When Al3GaN3As (space group P3m1) is calculated with r2SCAN, the lattice constant a is 3.310 Å, the lattice constant c is 11.09 Å, the density is 4.222 g/cm³, the mean distance to the nearest neighbour is 1.973 Å and the shortest distance between two atoms is 1.891 Å. We ran r2SCAN on a (001)-oriented surface of PdLa2As (space group Cmcm) (8.7 Å thick layer) and found that its mean distance to the nearest neighbour is 2.905 Å, its distance between the film's outermost nuclei is 6.577 Å and its shortest distance between two atoms is 2.824 Å. When a substitutional P impurity at the S site (next to 3 W) in a sheet of SnW2TaS8 (on 1 of 32 sublattice sites) is calculated with r²SCAN+SOC (remark: doubtful: it includes the strain energy of another functional's geometry), the substitution energy is 1.59 eV. When a (11-20)-oriented surface of ordered Ga0.75Al0.25N (space group R3m) (4.7 Å thick layer) is calculated with PBEsol, the ionization potential is 5.52 eV. When La2GeI2 (space group R-3m) is calculated with PBEsol+D3(BJ), the volume is 34.2 Å³ per atom. In the lab, it shows a volume of 37.51 Å³/atom (diffraction). We ran r²SCAN+D3(BJ) on Bi substituting for Hf (site 1 of 2) in Hf2ZrTaS8 (space group P2/m) (1 in 4) and found that its lattice constant a is 6.291 Å, its lattice constant b is 3.617 Å, its lattice constant c is 11.61 Å, its mean distance from the doped site to its 6 nearest neighbours is 2.682 Å and its change in volume per atom is 1.902 %. When Ni6Au5Mn (space group Pmm2) is calculated with r2SCAN, the net magnetic moment is 0.59 μB per atom. When a (100)-oriented surface of PdMgCa (space group Pnma) (14.5 Å thick layer) is calculated with PET-OMAD-S (machine-learned potential), the surface energy is 0.99 J/m². When a (001)-oriented surface of Ga2PtZr (space group Pnma) (14.8 Å thick layer) is calculated with r2SCAN, the mean distance to the nearest neighbour is 2.617 Å, the distance between the film's outermost nuclei is 13.69 Å and the shortest distance between two atoms is 2.524 Å. When a (110)-oriented surface of In5Y4Sr (space group P4/mmm) (5.3 Å thick layer) is calculated with WC, the calculated band gap is 0.00 eV. When a neutral O monovacancy (site 2 of 4) in ordered AlTa0.5Nb0.5O4 (space group C2) (24-site supercell) is calculated with PBEsol+DMFT, the largest lasting moment of a d shell in the paramagnet is 0.003 μB and the largest instantaneous moment of a d shell is 1.381 μB. When a substitutional Pd impurity at the S site (3-fold site) in Sb2AsS2 (space group C2/m) (on 1 of 12 sublattice sites) is calculated with PET-MAD-S 1.6 (machine-learned potential) (remark: doubtful: it includes the strain energy of another functional's geometry), the substitution energy is 1.10 eV. When Nb3Ta10 (space group P-1) is calculated with PBEsol, the volume is 17.6 Å³ per atom. When a substitutional Ta impurity at the Pu site in PuSrO4 (space group R-3m) (doped with 25% tantalum) is calculated with PBEsol+U, the net spin moment of the cell is 5 μB and the largest spin moment on one atom is 2.250 μB. We ran HSE12s on a (11-20)-oriented surface of Zn2MgSrGe2 (space group P-3m1) (8.6 Å thick layer) and found that its ionization potential is 3.42 eV. We ran PBEsol on neutral Ti on the Al site in titanium monoaluminide (space group I41/amd) (36-site supercell) and found that its density of states within about 0.4 eV of the Fermi level is 0.768 states/eV per atom.